r²SCAN+rVV10 run on Pd2Si [Pnnm] finished: near-Fermi-level density of states (DOS, window half-width ≈ 0.4 eV) = 0.410 states/eV per atom
PBEsol run on NiAs-type MnSb [P63/mmc], spins alternating (0001) planes finished: near-Fermi-level density of states (DOS, window half-width ≈ 0.4 eV) = 0.902 states/eV per atom, largest local spin magnetic moment μ_spin = 3.300 μB [experimental value: MnSb (P63/mmc): ordered moment 3.3 μB (powder, for Mn, 293 K, form factor extrapolated to H = 0, neutron diffraction)]
PBE+D3(BJ) run on ZrTiSn2Te8 [P2/m, monoclinic], +1.6% biaxial strain in the (100) plane finished: near-Fermi-level density of states (DOS, window half-width ≈ 0.4 eV) = 0.556 states/eV per atom, E(ε) − E(0) = 2.378 meV per atom, direction-averaged in-plane stress σ_ip (positive for tension) = 0.880 GPa
WC run on TaNbW2S4Se4 [P-6m2, hexagonal], +1.6% biaxial strain in the (0001) plane finished: near-Fermi-level density of states (DOS, window half-width ≈ 0.4 eV) = 0.402 states/eV per atom
rev-vdW-DF2 run on CoAgNi [P3m1], -1.5% uniaxial strain along [0001] (remark: doubtful) finished: near-Fermi-level density of states (DOS, window half-width ≈ 0.4 eV) = 1.145 states/eV per atom, largest local spin magnetic moment μ_spin = 1.712 μB, E(ε) − E(0) = 1.964 meV per atom, σ (uniaxial, tension positive) = -3.274 GPa
rSCAN run on VSnSe4 [P-3m1, trigonal], no spin finished: near-Fermi-level density of states (DOS, window half-width ≈ 0.4 eV) = 0.556 states/eV per atom
revPBE run on In3Au2CuSn6 [P-3m1, trigonal] finished: near-Fermi-level density of states (DOS, window half-width ≈ 0.4 eV) = 0.412 states/eV per atom
r2SCAN run on MoCu5 [P6_322, hexagonal] (remark: doubtful: the average over energy may be far from the value at the Fermi level itself, and can even change the other way) finished: near-Fermi-level density of states (DOS, window half-width ≈ 0.4 eV) = 0.704 states/eV per atom
LDA run on NiO [Cmce], on the lattice of SnO finished: near-Fermi-level density of states (DOS, window half-width ≈ 0.4 eV) = 1.153 states/eV per atom, spin polarization around the Fermi energy = -83.30 %, largest local spin magnetic moment μ_spin = 1.484 μB [experimental value: unstrained NiO (rock salt, Fm-3m): ordered moment 1.8 μB (for Ni, approximate)]
PBE run on Ta5NbN6 [Cm, monoclinic], -3% uniaxial strain along [010], other dimensions held (remark: doubtful) finished: near-Fermi-level density of states (DOS, window half-width ≈ 0.4 eV) = 0.109 states/eV per atom
PBE run on Ta3SnS6 [P63/mcm], -3% biaxial strain in the (0001) plane, other dimensions held finished: near-Fermi-level density of states (DOS, window half-width ≈ 0.4 eV) = 0.275 states/eV per atom, E(ε) − E(0) = 27.32 meV per atom, direction-averaged in-plane stress σ_ip (positive for tension) = -7.052 GPa
PBE run on AuCuMn2Sb2 [Cm], +0.5% uniaxial strain along [001] finished: near-Fermi-level density of states (DOS, window half-width ≈ 0.4 eV) = 0.353 states/eV per atom, largest local spin magnetic moment μ_spin = 4.063 μB, E(ε) − E(0) = 0.072 meV per atom, σ (uniaxial, tension positive) = 0.265 GPa
PBE run on Co3Ni5Si8 [Pm, monoclinic], +1% uniaxial strain along [001] finished: near-Fermi-level density of states (DOS, window half-width ≈ 0.4 eV) = 0.345 states/eV per atom, E(ε) − E(0) = 0.480 meV per atom, σ (uniaxial, tension positive) = 1.515 GPa
PBE run on W3PtS2Se6 [P3m1, trigonal] finished: near-Fermi-level density of states (DOS, window half-width ≈ 0.4 eV) = 0.230 states/eV per atom
PBE run on WMo6CrN8 [Pm, monoclinic], +2% biaxial strain in the (001) plane, other dimensions held finished: near-Fermi-level density of states (DOS, window half-width ≈ 0.4 eV) = 0.489 states/eV per atom
PBEsol run on NaVO2 [C2/m, monoclinic], +1% biaxial strain in the (001) plane, other dimensions held finished: near-Fermi-level density of states (DOS, window half-width ≈ 0.4 eV) = 0.573 states/eV per atom, largest local spin magnetic moment μ_spin = 1.528 μB, E(ε) − E(0) = 1.664 meV per atom, direction-averaged in-plane stress σ_ip (positive for tension) = 2.983 GPa [experimental value: unstrained NaVO2 (C2/m): ordered moment 0.98 μB (powder, for V)]
PBE run on PdNi2Si3 [P4mm, tetragonal] finished: near-Fermi-level density of states (DOS, window half-width ≈ 0.4 eV) = 0.279 states/eV per atom
PBE run on Re2MoO9 [Cmmm, orthorhombic] (remark: doubtful) finished: near-Fermi-level density of states (DOS, window half-width ≈ 0.4 eV) = 0.311 states/eV per atom
PBEsol run on TaC [P63mc] finished: near-Fermi-level density of states (DOS, window half-width ≈ 0.4 eV) = 0.373 states/eV per atom
PBEsol run on RuCo2NiSi8 [Cm, monoclinic], +4.5% shear strain between [001] and [010] finished: near-Fermi-level density of states (DOS, window half-width ≈ 0.4 eV) = 0.351 states/eV per atom, shearing stress = 2.839 GPa
PBE run on Ti7CrN8 [P-3m1, trigonal] finished: near-Fermi-level density of states (DOS, window half-width ≈ 0.4 eV) = 0.461 states/eV per atom, spin polarization around the Fermi energy = -4.59 %, largest local spin magnetic moment μ_spin = 1.624 μB
RPBE run on C14 Be2Cr (remark: doubtful) finished: near-Fermi-level density of states (DOS, window half-width ≈ 0.4 eV) = 0.378 states/eV per atom
LAK run on Na2V3S6Te [P-62m, hexagonal], +2.25% shear strain between [0001] and [1-100] finished: near-Fermi-level density of states (DOS, window half-width ≈ 0.4 eV) = 0.418 states/eV per atom
PBE run on ordered Zr0.25Ti0.75Si2 [C222, orthorhombic], +1.5% biaxial strain in the (001) plane finished: near-Fermi-level density of states (DOS, window half-width ≈ 0.4 eV) = 0.375 states/eV per atom, E(ε) − E(0) = 7.014 meV per atom, direction-averaged in-plane stress σ_ip (positive for tension) = 4.916 GPa